La2(SeO3)3 (Pnma): calculated and measured properties

Formation energy. Experiment gives -2852.2 kJ/mol, or -2.1115 eV/atom (formation enthalpy, 298.15 K, solution calorimetry). Calculations give -2.044 eV/atom with r2SCAN.

Volume. Measurements give 15.13 Å³/atom (300 K, diffraction). Calculations give 15.4 Å³/atom with r2SCAN.